First-principles data

[r2SCAN] orthorhombic Ba4P2O [Cmce, No. 64], +1% (001) biaxial strain: minimum optical phonon frequency ω_min at the Γ point (imaginary modes negative) = -42.78 cm^-1
[PBEsol] tetragonal Pd4Au4Ge [I4/mmm, No. 139] (remark: without LO-TO splitting): highest Γ-point phonon frequency = 185 cm^-1
[WC] orthorhombic Sr2CuAg3Te4 [C222, No. 21] (remark: doubtful: it includes the strain energy of another functional's geometry): alloy formation enthalpy from the I4/mmm parent compounds SrAg2Te2 and SrCu2Te2 = 15.22 meV atom⁻¹
[PET-MAD-S 1.6 (machine-learned potential)] cubic Nb6PtAl [Pm-3, No. 200]: average volume per atom = 17 Å³ per atom
[r2SCAN] Ga2AlP3 [I-4m2], at 3 GPa: volumetric change = -3.094 %
[SCAN] cubic KF (potassium fluoride) [Fm-3m, No. 225], biaxially strained by +1.6% in the (111) plane, cell otherwise fixed: strain energy = 1.677 meV atom⁻¹, average of the two in-plane principal stresses (tension taken as positive) = 1.243 GPa
[PBEsol] orthorhombic BaFBr [Pnma, No. 62]: minimum optical phonon frequency ω_min at the Γ point (imaginary modes negative) = 20.46 cm^-1, average high-frequency dielectric constant = 2.796, polarization-averaged long-wavelength refractive index = 1.672; vs experiment: BaFBr (P4/nmm): refractive index 1.738 (powder, at 589 nm, in the basal plane, grain immersion in white light)
[PET-OMAD-S (machine-learned potential)] orthorhombic CdAsP [I2_12_12_1, No. 24]: compression modulus = 45 GPa